AlGa4BN6 in R3, No. 146, at a pressure of 4 GPa by r²SCAN+D4 => volume 9.9 Å³/atom
PdBaO3 in C2/m, No. 12 by r2SCAN meta-GGA => volume 14.9 Å³/atom
Al3NAs2 in I-4m2, No. 119, at a pressure of 16 GPa by PET-OMat-S+D3(BJ) (machine-learned potential) => volume 15.4 Å³/atom
NbFe2 in I4/mmm by r2SCAN meta-GGA => volume 13.7 Å³/atom
cubic perovskite VRbF3 by PET-OMat-S (machine-learned potential) => volume 15.6 Å³/atom; vs measured: volume = 14.63 Å³/atom (diffraction)
Zn3Au2Sr2Si3 in C2, No. 5 by DFT-LDA => volume 19.0 Å³/atom
AuPS2 in Cm, +1.6% uniaxial strain along [001] by r²SCAN+D4 => volume 21.9 Å³/atom
GaTiSr2N in P4/mmm, No. 123 by DFT-LDA => volume 22.0 Å³/atom
KCsBr2 in Fm-3m, No. 225 by r2SCAN meta-GGA => volume 36.6 Å³/atom
GaAlNa2S4 in I-4, No. 82 by r2SCAN meta-GGA => volume 22.6 Å³/atom
GaMn4C in I422, No. 97 by SevenNet-l3i5 (machine-learned potential) (remark: not the ground state; doubtful: it relaxed to a cell whose proportions differ from the given one's by over 8%) => volume 11.0 Å³/atom
rock-salt tin(II) telluride by r2SCAN meta-GGA => volume 32.3 Å³/atom; vs measured: volume = 31.11 Å³/atom (diffraction)
In4AsP3 in Pm-3m, No. 221 by HSE06 hybrid DFT => volume 21.2 Å³/atom
GaAl3N2P2 in Cmm2, No. 35 by DFT (PBEsol) => volume 14.9 Å³/atom
ZnHg2MgTe4 in P3m1, No. 156 by HSE06 hybrid DFT => volume 33.4 Å³/atom
arsenic selenide in C2/m, No. 12, -1.5% axial strain in the [100] direction by PET-OMat-S+D3(BJ) (machine-learned potential) => volume 23.0 Å³/atom; vs measured: unstrained As2Se3 (C2/m): volume = 23.13 Å³/atom (diffraction)